| formula | symmetry | case | measured | theory | remark | result |
|---|---|---|---|---|---|---|
| ordered Hf0.5Zr0.5O2 | R-3m, rhombohedral | - | - | DFT (PBEsol) | - | calculated smallest direct gap 3.645 eV |
| K2MnSi2O6 | C2221 | - | - | PBE+U | - | energy of formation -2.77 eV per atom |
| hexagonal ZnTe | P6_3mc, hexagonal | - | ZnTe (F-43m): bulk modulus 50.9 GPa | DFT (PBEsol) | - | bulk modulus 50 GPa |
| EuPbTi2O6 | I-42m, tetragonal | - | - | DFT-LDA | - | net moment 0.68 μB per atom |
| Rb3CsCl3I | Pm-3m, cubic | uniaxial strain ε = -2% along [110] | - | DFT (PBE) | - | density 2.985 g/cm³; mean distance to the nearest neighbour 3.506 Å; shortest distance from Cl to its first shell of neighbours 3.506 Å; longest distance from Cl to its first shell of neighbours 3.524 Å; mean transverse strain 0.637 % |
| ordered CdS0.5Se0.5 | P4/mmm, tetragonal | - | - | SevenNet-l3i5 (machine-learned potential) | - | shear modulus (Hill average) 28.19 GPa; Young's modulus (Hill average) 74.21 GPa; elastic constant C11 104.4 GPa; elastic constant C12 49.06 GPa; elastic constant C13 48.12 GPa; elastic constant C33 107.0 GPa |
| ordered Mg0.4Zn0.6Se | R3m, rhombohedral | - | - | MACE-MPA-0 (machine-learned potential) | without LO-TO splitting | top optical phonon 306 cm⁻¹ |
| Zr3TiO8 | I-42m | +1.5% biaxial strain in the (001) plane | - | r2SCAN meta-GGA | doubtful | mean electron mass 2.59 electron masses |
| BaGeO3 | P6_3mc, hexagonal | - | - | DFT-LDA | - | mean electron mass 0.35 electron masses |
| ordered W0.5Mo0.5Sb | P-6m2, hexagonal | +0.8% equibiaxial strain in (10-10) | - | DFT (PBEsol) | - | density of states within about 0.2 eV of the Fermi level 0.534 states/eV per atom; mean Fermi velocity 4.929 10⁵ m/s |
| SnGe4SeTe4 | Cm, monoclinic | -2% equibiaxial strain in (010) | - | r2SCAN meta-GGA | - | energy relative to the unstrained cell 5.571 meV/atom; mean in-plane stress, positive in tension -1.570 GPa |
| rocksalt PbSe | - | - | longitudinal speed of sound 3220 m/s (NaCl type), transverse speed of sound 1760 m/s (NaCl type), Debye temperature 138 K (200 K, calorimetric) | PET-OMAD-S (machine-learned potential) | - | longitudinal speed of sound in a polycrystal 3.023 km/s; transverse speed of sound in a polycrystal 1.606 km/s; elastic Debye temperature 175.0 K |
| 2H-BaCoO3 | - | +1% equibiaxial strain in (0001) | - | PBE+rVV10L | - | net moment 0.20 μB per atom |
| CdS | P6_3mc, hexagonal | - | CdS (phase not stated): electron mass 0.2 m_e (isotropic) | revPBE | - | mean electron mass 0.13 electron masses |
| ThSi2 | P6/mmm, hexagonal | - | volume 19.35 Å³/atom (diffraction) | PET-OMat-S (machine-learned potential) | - | volume 20.5 Å³ per atom |
| ordered In0.5Ga0.5Te | P-6m2, hexagonal | - | - | SevenNet-0+D3(BJ) (machine-learned potential) | - | shear modulus (Hill average) 8.59 GPa; Young's modulus (Hill average) 23.13 GPa; elastic constant C11 51.56 GPa; elastic constant C12 22.78 GPa; elastic constant C13 12.34 GPa; elastic constant C33 36.10 GPa |
| ZnSnCSe | I212121 | -0.75% uniaxial strain along [010] | - | PET-OMAD-S (machine-learned potential) | - | volume 19.1 Å³ per atom |
| CaHI | - | free-standing 2D crystal, same cell size and shape as CaHBr | - | PBE+SOC | - | mean electron mass 0.43 electron masses |
| Ru2RhAgAl4 | R-3m | - | - | DFT-LDA | - | energy of formation -0.65 eV per atom |
| ZnO | - | [11-20] axis strained by +2%, remaining dimensions unchanged | unstrained ZnO (P63mc): band gap 3.2 eV (bulk) | WC | - | calculated smallest direct gap 0.552 eV |
| VCl3 | R-3, rhombohedral | - | volume 22.62 Å³/atom (diffraction) | rVV10 | not the ground state | volume 22.4 Å³ per atom |
| ScNbO4 | P-4m2, tetragonal | pressure: 6 GPa | - | DFT (PBE) | doubtful | mean electron mass 0.62 electron masses |
| HfZrTi2Se8 | P3m1, trigonal | +2% equibiaxial strain in (0001) | - | r²SCAN+D3(BJ) | - | energy relative to the unstrained cell 7.717 meV/atom; mean in-plane stress, positive in tension 2.659 GPa |
| SrCaNb2O6 | Fm-3m, cubic | - | - | MACE-MPA-0 (machine-learned potential) | without LO-TO splitting | top optical phonon 728 cm⁻¹ |